SevenNet-l3i5 (machine-learned potential) predicts that Pb4CdS4Se (space group R3m) has an elastic modulus C$_{44}$ of 25.96 GPa, a ν (Hill average) of 0.317, a speed of sound (longitudinal, polycrystalline) of 3.199 km s⁻¹, a S-wave velocity of the polycrystalline material of 1.657 km s⁻¹ and a Debye temperature Θ$_{D}$ from the average sound velocity of 185.6 K.
PBEsol+SOC predicts that the Yb-Lu-Co compound YbLuCo$_{4}$ (space group I$\bar{4}$m2) (remark: 4f moments left out) has a net magnetic moment μ of 0.72 μB/atom.
PBEsol predicts that selenium dioxide (space group P2$_{1}$2$_{1}$2$_{1}$) has a bulk modulus K of 18 GPa.
PBEsol predicts that lithium arsenide (space group P6$_{3}$/mmc) has a heat of formation of -0.71 eV/atom. Experiment gives it a formation enthalpy of -340 kJ/mol.
rSCAN predicts that HfCu5Al (space group P4/mmm) has a mean density of states in a window of roughly ±0.2 eV centred on E$_{F}$ of 0.322 states/eV per atom.
PBEsol gives CaPb$_{3}$Ga$_{4}$O$_{10}$ (calcium lead gallium oxide) (space group P1) a crystal density of 7.680 g/cc, a mean distance to the closest neighbouring atom of 2.020 Å, a lattice parameter a of 5.585 Å, a b-axis lattice constant of 5.739 Å, a unit cell dimension c of 8.393 Å and a Ca–neighbour distance averaged over the 7 closest atoms of 2.436 Å.
AM05 gives cubic antiperovskite Sr$_{3}$PbO (-1% equibiaxial strain in (110)) a strain-induced change in total energy of 1.839 meV atom⁻¹ and an avg. in-plane stress (+ = tension) of -1.130 GPa.
PBEsol gives ordered Sn$_{0.5}$Ge$_{0.25}$Si$_{0.25}$ (space group P$\bar{4}$m2) a lowest optical phonon frequency at Γ (imaginary shown as negative) of 55.13 cm⁻¹.
PBEsol gives the Sr-Ni-Cu compound Sr$_{2}$NiCu (space group Amm2) a mean density of states in a window of roughly ±0.2 eV centred on E$_{F}$ of 0.587 states/eV per atom, a Fermi velocity averaged over the Fermi surface of 4.109 10⁵ m/s, a Voigt–Reuss–Hill shear modulus of 17.63 GPa, a Young's modulus E in the Hill approximation of 44.57 GPa, a Drude plasma energy ħω_p averaged over directions of 3.573 eV and a product of resistivity and electron mean free path, averaged over directions of 19.27 10⁻¹⁶ Ω m².
MACE-MPA-0 (machine-learned potential) gives In2AlGaPAs3 (space group Cm) a mean atomic volume of 25.7 Å³/atom.
PBEsol gives MgGeZn$_{2}$SO$_{3}$ (space group Pmm2) (remark: doubtful) an electron effective mass m* of 0.76 mₑ.
PBEsol predicts that ScSbTi$_{4}$O$_{11}$ (space group Cm) has a mean atomic volume of 11.9 Å³/atom.
MACE-MPA-0 (machine-learned potential) gives Mg2Pb3S3Se2 (space group R-3m) (-2% biaxial strain in the (10-10) plane) a mean atomic volume of 24.1 Å³/atom.
HSE06 predicts that Ba3Sr (space group Cmmm) (remark: doubtful) has a Fermi velocity averaged over the Fermi surface of 2.874 10⁵ m/s.
PBEsol gives the Hf-Zr-Cu compound HfZrCu (space group P4/nmm) a bulk modulus K of 124 GPa.
PBEsol gives Hf3WO8 (space group Immm) (on the lattice of Ir3WO8) a lowest optical phonon frequency at Γ (imaginary shown as negative) of -158.5 cm⁻¹.
SevenNet-0 (machine-learned potential) predicts that BaSeBr (space group Immm) (-1.5% uniaxial strain along [010]) has a strain-induced change in total energy of 0.495 meV atom⁻¹ and an applied uniaxial stress (σ > 0 for tension) of -0.284 GPa.
HSE06+D3(BJ) predicts that Bi$_{4}$Se$_{4}$IBr$_{2}$Cl (space group Cm) has a mean atomic volume of 30.8 Å³/atom.
GFN1-xTB (tight binding) gives wurtzite aluminum arsenide (under 3 GPa) a mean atomic volume of 20.8 Å³/atom. Measurements on AlAs (F-43m) at ambient pressure find a volume of 22.67 Å³/atom (diffraction).
HSE06 predicts that Cu$_{7}$Si (copper silicide) (space group Fm$\bar{3}$m) (uniaxially strained by -1% along [110]) has a mean atomic volume of 11.9 Å³/atom.
HISS+SOC predicts that AgAlCl$_{3}$Br (space group P1) (cell parameters taken from AgGaCl$_{3}$Br) has a computed VBM–CBM gap of 5.58 eV.
PBEsol predicts that the Mg-Ag-Bi compound MgAgBi (space group P6$_{3}$mc) has a bulk modulus K of 55 GPa.
SevenNet-l3i5 (machine-learned potential) gives Rb$_{2}$MgCdF$_{6}$ (rubidium magnesium cadmium fluoride) (space group Fm$\bar{3}$m) a heat of formation of -2.90 eV/atom.
rev-vdW-DF2 predicts that fluorite-type mercuric fluoride has a mean atomic volume of 14.6 Å³/atom. When HgF2 (Fm-3m) is measured, the volume is 14.17 Å³/atom (diffraction).